First-principles data

half-Heusler LuAuSn, (110)-oriented surface, 11.8 Å thick layer by GGA-PBE → calculated band gap 0.00 eV
SrCaSn (space group Pnma) by HSE06@PBE → calculated band gap 0.57 eV
SrCu₂Sb₂ (space group P4/nmm), (110)-oriented surface, 9.0 Å thick layer by GGA-PBEsol → calculated band gap 0.00 eV; vs expt.: bulk SrCu2Sb2 (P4/nmm): band gap = 0 eV (a metal, no gap)
pyrite-type RuS2 (space group Pa-3), (001) surface, 5.6 Å film by GGA-PBEsol → calculated band gap 0.77 eV; vs expt.: bulk RuS2 (Pa-3): band gap = 1.3 eV
rhombohedral Bi2Se3 (space group R-3m), sheet, 1 layer by HSE06@PBE → calculated band gap 1.43 eV; vs expt.: Bi2Se3 (tetradymite-type, 6 quintuple layers, R-3m): optical gap = 0.5 eV (few layers, film, 6 layers, optical absorption)
LiAg₂Cu₂Cl₅ (space group Cm) by revPBE+D3(BJ) → calculated band gap 0.97 eV
V₂MoRu (space group Fm3̄m), (110)-oriented surface, 8.5 Å thick layer by r²SCAN → calculated band gap 0.00 eV
Ca₂N (space group R3̄m), (112̄0)-oriented surface, 3.6 Å thick layer by PBE+D3(BJ) → calculated band gap 0.00 eV